DFT results

r²SCAN+rVV10 predicts that Ni₂MoS₅ (P2₁/m) has an average volume per atom of 16.3 Å³/atom.
r²SCAN+U+rVV10 predicts that HoCoFeCl₇ (P1̄) has an average volume per atom of 22.2 Å³/atom.
r2SCAN meta-GGA predicts that MnNb₆O₄ (P4/mmm) has an average volume per atom of 13.4 Å³/atom.
r2SCAN meta-GGA gives SrMg₃In (P4/nmm) an average volume per atom of 27.7 Å³/atom.
r²SCAN+rVV10 predicts that ZrAu2AsP (P21/m) has an average volume per atom of 17.8 Å³/atom.
r²SCAN+rVV10 predicts that SmAlSF₄ (P4̄2m) has an average volume per atom of 14.0 Å³/atom.
r2SCAN meta-GGA gives VCu2Au (Pbcm) an average volume per atom of 13.6 Å³/atom.
r2SCAN meta-GGA gives Sc3Ge2 (R3m) an average volume per atom of 19.9 Å³/atom.
r2SCAN meta-GGA predicts that Ca₄Nd₄Cu₃Al₂O₁₆ (I4/mmm) has an average volume per atom of 12.4 Å³/atom.
r2SCAN meta-GGA gives Bi₃RhZrIr₃O₁₄ (C2/m) an average volume per atom of 12.1 Å³/atom.
r2SCAN meta-GGA predicts that ZnGeN₂ (I4̄2d) has an average volume per atom of 11.3 Å³/atom. Experiment gives ZnGeN2 (Pna21) a volume of 11.40 Å³/atom (diffraction).
r²SCAN+rVV10 gives BiIr₂O₇ (Imma) an average volume per atom of 12.4 Å³/atom.